DFT results

| compound | symmetry | case | method | result | observed |
|---|---|---|---|---|---|
| DyCoSn | Pnma | gap: HSE06, wavelength: 193, period: 100, width: 30, height: 150 | Meep, on PBEsol | wire-grid PER at 193 nm 18.9 dB; transmittance of the wire-grid polariser at a wavelength of 193 nm 30 % | - |
| NaCl-type stannous telluride | - | - | r²SCAN | shear elastic modulus 31 GPa; E-modulus 75 GPa | shear modulus 20.8 GPa (isotropic average of measured elastic constants), Young's modulus 51.2 GPa (ultrasonic pulse echo) |
| NaCl-type stannous selenide | - | - | r2SCAN+rVV10 | volume per atom 26.8 Å³ per atom | volume 27.27 Å³/atom (diffraction) |
| GdV2O4 | I41/amd | - | HSE06 | volume per atom 11.4 Å³ per atom | - |
| kesterite Ag2ZnSnTe4 | - | - | strained cells' stresses (r2SCAN) | longitudinal modulus M passed to AMSET 64 GPa | - |
| PbSb2Te4 | R-3m | - | HSE06+D3 | E_f -0.21 eV atom⁻¹ | - |
| ordered Mg0.5Cd0.25Zn0.25S | I-42m | temperature: 300 | HSE06 | phonon thermal conductivity along c at 300 K from Boltzmann transport calculations with the HSE06 hybrid functional 8.62 W/m·K | - |
| HoRu2Si2 | I4/mmm | - | isotropic Eliashberg theory in r2SCAN | superconducting transition temperature from isotropic Eliashberg theory 0.0 K | - |
| vanadium(IV) telluride | P-3m1 | - | r2SCAN+rVV10 | net spin moment 0.00 μB/atom | - |
| GaAlN2 | P3m1 | - | Boltzmann equation in r2SCAN | fraction of the phonon thermal conductivity carried by interband tunneling at 300 K (r2SCAN BTE) 0.03 %; κL,max/κL,min at 300 K (r2SCAN, BTE) 1.61; lowest directional κL at 300 K (r2SCAN, phonon BTE) 132.65 W/m·K; mean relative phonon linewidth at 300 K (r2SCAN) 0.3 %; mean κ_lat at T = 300 K obtained by solving the phonon Boltzmann equation with r2SCAN force constants 186.33 W/m·K | - |
| cubic perovskite BaMoO3 | Pm-3m | - | PBEsol | shear elastic modulus 98 GPa; E-modulus 253 GPa | shear modulus 94 GPa (cubic perovskite) |
| CaGa2 | P63/mmc | - | r2SCAN, with independent particles | imaginary part of the film's refractive index at 365 nm 3.33; n_film(365 nm) 2.04 | - |